Computed values

formula, symmetry, method, result, experimental value
gamma'-MoBi2O6, -, PBE0, lattice constant a 17.364 angstrom; lattice parameter b 22.671 angstrom; c-axis length 5.646 angstrom; beta 90.55 deg, -
Nb3KO8, Cmcm, RPBE, calculated minimum direct energy gap 2.84 eV, -
chalcopyrite CdGeAs2, I-42d, r2SCAN0, isotropic modulus of rigidity 35.1 GPa; isotropic modulus of elasticity E 89.9 GPa; Poisson's ratio of a randomly oriented polycrystal 0.279; elastic stiffness constant C11 103 GPa; elastic stiffness constant C12 50.2 GPa; elastic stiffness constant C13 53.3 GPa, "shear modulus 28 GPa, Young's modulus 76.2 GPa, Poisson's ratio 0.315, C11 98 GPa (single crystal), C12 59.6 GPa (chalcopyrite, single crystal, 290 K, ultrasonic wave velocity), C13 59.6 GPa (single crystal)"
rock-salt CaS, Fm-3m, BLYP, formation energy -2.3 eV atom⁻¹, "formation enthalpy -474.88 kJ/mol, or -2.4609 eV/atom"